First-principles data

| Crystal | Space group | Case | Functional | V/N [A^3/atom] | measured |
|---|---|---|---|---|---|
| barium silicofluoride (BaSiF₆) | Fm3̄m | - | PET-MAD-S 1.6 (machine-learned potential) | 20 | BaSiF6 (R-3m): volume 13.08 Å³/atom (diffraction) |
| MoCu₃ | Pmmm | - | r2SCAN | 13 | - |
| NaAlSnS₄ | I4̄ | - | r2SCAN | 26 | - |
| Zn5Ag3Al4 | Cm | - | LDA | 15 | - |
| Sc₄AlGa₃ | Cm | at 5 gigapascals | r2SCAN | 19 | - |
| platinum diselenide (PtSe₂) | Fd3̄m | - | r2SCAN | 24 | PtSe2 (P-3m1): volume 20.18 Å³/atom (diffraction) |
| RbTaF₃ | Pm3̄m | (001) in-plane biaxial strain of -0.75% | PET-OMAD-S (machine-learned potential) | 15 | - |
| RbFeS2 | C2/c | - | MACE-MPA-0 (machine-learned potential) | 25 | - |
| Ta₂P₂TeSe | C2 | - | r2SCAN | 19 | - |
| Ba₂La₂O₂Se₃ | C2/m | - | TM | 27 | - |
| CsTlSnCl5Br | Imm2 | - | r2SCAN+SOC | 31 | - |
| ScLa₂ | C2/c | - | PBEsol | 31 | - |
| CsC2 | I4/mmm | - | r2SCAN | 30 | - |
| ramsdellite-type titania | - | at 20 gigapascals | HSE06 | 9 | TiO2 (Pnma) at ambient pressure: volume 11.43 Å³/atom (diffraction) |
| epsilon-Cu₃Sn | Pmmn | - | r2SCAN | 14 | volume 14.05 Å³/atom (diffraction) |
| Sr2Ag2PSb | Amm2 | - | HSE12s | 26 | - |
| BaAgInGa₂ | Imm2 | - | PBEsol | 24 | - |
| Cs2CuAgPo2 | P-4m2 | - | PBEsol | 35 | - |
| Cu₃O | P3̄1m | - | HISS | 11 | - |
| YNiC₂ | Amm2 | - | r2SCAN | 12 | - |
| SrMnRhAs₂ | F222 | - | PBEsol | 19 | - |
| HfTiSi | P4/nmm | - | LDA | 16 | - |
| Mg₂BeBN₃ | P6₃/mmc | - | PBEsol | 11 | - |
| ScZnAlO₄ | R3m | - | MACE-MPA-0 (machine-learned potential) | 11 | - |